According to PET-MAD-S 1.6 (machine-learned potential), w-InN has an isotropic shear modulus μ (Hill approximation) of 54.57 GPa, a VRH-averaged elastic modulus E of 144.8 GPa, an elastic constant C$_{11}$ of 220.6 GPa, an elastic constant C$_{12}$ of 111.5 GPa, an elastic constant C$_{13}$ of 91.51 GPa and an elastic constant C$_{33}$ of 224.1 GPa. Experimentally, it has a C12 of 104 GPa (298 K). Experimentally, InN (P63mc) has a C11 of 225 GPa (film, grazing-incidence inelastic x-ray scattering), a C13 of 108 GPa (film, grazing-incidence inelastic x-ray scattering) and a C33 of 265 GPa (film, grazing-incidence inelastic x-ray scattering). At the DFT-PBEsol level, PbCdSe2 [R-3m] shows a formation energy from the elements of -0.50 eV atom⁻¹. According to PET-MAD-S 1.6 (machine-learned potential), CdZnO2 [Cm] (+1% biaxial strain in the (001) plane) has a volume of 13.9 Å³/atom. According to DFT (r2SCAN), delafossite InCuO$_{2}$ has a bulk modulus B$_{0}$ of 140 GPa. According to DFT (r2SCAN), GaCaGeH [P3m1] has a direction-averaged hole mass m$_{h}$ (harmonic mean) of 0.256 m₀. According to PBE+U, FePO$_{3}$ [R3m] has a theoretical energy gap of 1.49 eV. According to DFT (r2SCAN), a sheet of WTaTe$_{3}$S has a vacuum work function of 5.09 eV. According to DFT-PBEsol, NaLiNb2O6 [R3] has a direction-averaged hole mass m$_{h}$ (harmonic mean) of 2.671 m₀. According to PET-OMat-S (machine-learned potential), CoRhRu$_{2}$ [Pmm2] ((001) biaxial strain, ε = +3%) has a volume of 13.7 Å³/atom. According to Stillinger-Weber (force field), Hg2Zn6S7Se [P3m1] has a wavenumber of the lowest-lying optical phonon at the Brillouin zone centre (negative if imaginary) of 25.02 cm⁻¹. At the DFT-PBEsol level, thortveitite-type In$_{2}$Ge$_{2}$O$_{7}$ (uniaxial ε_[001] = +1%, ε$_{⊥}$ = 0) shows a mean nearest-neighbor separation of 1.827 Å, a distance from indium to the closest atom in its first coordination shell of 2.129 Å and a distance from In to its farthest first-shell neighbor of 2.221 Å. According to revPBE, HfAl$_{2}$BaO$_{6}$ [P4/mmm] (P = 2.5 GPa) (remark: doubtful) has a direction-averaged hole mass m$_{h}$ (harmonic mean) of 1.855 m₀. At the PW91 level, tetragonal GeO$_{2}$ shows a theoretical lowest direct bandgap of 0.944 eV. As measured, it has a band gap of 4.68 eV (rutile, 10 K, optical absorption). According to DFT-PBEsol, Ti2Pt2GeSi [R3m] (-1% biaxial strain in the (11-20) plane) has an a of 4.134 Å, a lattice constant c of 20.18 Å, a density of 9.695 g/cm^3, a mean nearest-neighbor separation of 2.508 Å, a distance from platinum to the closest atom in its first coordination shell of 2.489 Å and a distance from Pt to its farthest first-shell neighbor of 2.575 Å. According to DFT-PBE, tetragonal LaOCl (remark: doubtful) has a direction-averaged hole mass m$_{h}$ (harmonic mean) of 1.081 m₀. According to DFT-PBEsol, Hf3NbN4 [Cmmm] has an elastic Debye temperature θ$_{D}$ of 541.8 K. According to SevenNet-l3i5 (machine-learned potential), SnFe$_{2}$Mn [P4/mmm] (remark: doubtful: it relaxed to a cell whose proportions differ from the given one's by over 8%) has an isotropic shear modulus μ (Hill approximation) of 38.95 GPa, a VRH-averaged elastic modulus E of 106.9 GPa, an ω$_{max}$(Γ) of the simulation cell of 278.4 cm⁻¹, a Poisson's ratio ν$_{H}$ in the Hill approximation of 0.373, an aggregate compressional wave velocity V$_{P}$ of 4.658 km s⁻¹ and a v$_{t}$ (polycrystal) of 2.098 km s⁻¹. At the DFT (r2SCAN) level, Ga$_{3}$AlLi$_{4}$O$_{8}$ [P1] ((001) biaxial strain, ε = +2.4%) shows a strain energy E$_{s}$ of 6.336 meV/atom and a ⟨σ$_{∥}$⟩ (tension positive) of 4.318 GPa. According to PET-MAD-S 1.6 (machine-learned potential), L21 InAg$_{2}$Sc has a volume of 19.2 Å³/atom. When InAg2Sc (Fm-3m) is measured, the volume is 18.97 Å³/atom (diffraction). According to DFT-PBEsol, Sn$_{2}$GeSiO$_{8}$ [Cmm2] (-3.6% (010) biaxial strain, out-of-plane dimension fixed) has a theoretical lowest direct bandgap of 2.312 eV. At the DFT-PBEsol level, Sr5Re5Si6 [Cm] shows a density of 6.742 g/cm^3, a mean nearest-neighbor separation of 2.593 Å, an a of 11.04 Å, a lattice constant b of 12.49 Å, a lattice constant c of 7.201 Å and a β angle of the conventional unit cell of 130.3 degrees. At the DFT-PBEsol level, SrSc2HfO6 [R32] shows a formation energy from the elements of -3.33 eV atom⁻¹. According to DFT-PBE, Li$_{2}$GeWO$_{6}$ [P4/m] has a conduction-band effective mass of 0.38 m₀. At the DFT-PBE level, Hf4Co7Ge6 [Im-3m] (+0.75% biaxial strain in the (110) plane) shows a volume of 14.3 Å³/atom. According to DFT-PBEsol, LiS [P6$_{3}$/mmc] has a density of 2.048 g/cm^3, a mean nearest-neighbor separation of 2.355 Å, an a of 3.938 Å, a lattice constant c of 9.421 Å and a mean bond length between the Li site and its 6 nearest neighbours of 2.562 Å. At the DFT-PBE level, Sn$_{2}$Pd$_{2}$TiZr [P-4m2] shows a volume of 20.9 Å³/atom. At the DFT (LDA) level, Ti$_{5}$HfN$_{6}$ [C2/m] shows a distance from hafnium to the closest atom in its first coordination shell of 2.159 Å and a distance from Hf to its farthest first-shell neighbor of 2.159 Å. At the DFT (LDA) level, SbSBr [Pnma] ((100) biaxial strain, ε = +2.4%) shows a strain energy E$_{s}$ of 5.126 meV/atom and a ⟨σ$_{∥}$⟩ (tension positive) of 1.277 GPa. At the DFT (LDA) level, CuPbRb$_{2}$Br$_{6}$ [Fm-3m] (remark: doubtful) shows an electronic density of states near the Fermi level (within about 0.2 eV) of 0.212 states/eV per atom. At the BLYP level, Hf$_{2}$SrPbO$_{6}$ [P-6m2] (remark: doubtful: it includes the strain energy of another functional's geometry) shows a formation energy from the elements of -2.72 eV atom⁻¹. At the DFT-PBE level, Fe3C2 [I4/mmm] (+0.5% biaxial strain in the (001) plane) shows a magnetic moment of 0.84 μB per atom. According to rigid-ion Morse (force field), Mg3ZnO4 [P3m1] has an elastic constant C$_{44}$ of 32.07 GPa, a Poisson's ratio ν$_{H}$ in the Hill approximation of 0.382, an aggregate compressional wave velocity V$_{P}$ of 7.010 km s⁻¹, a v$_{t}$ (polycrystal) of 3.064 km s⁻¹ and an elastic Debye temperature θ$_{D}$ of 450.1 K.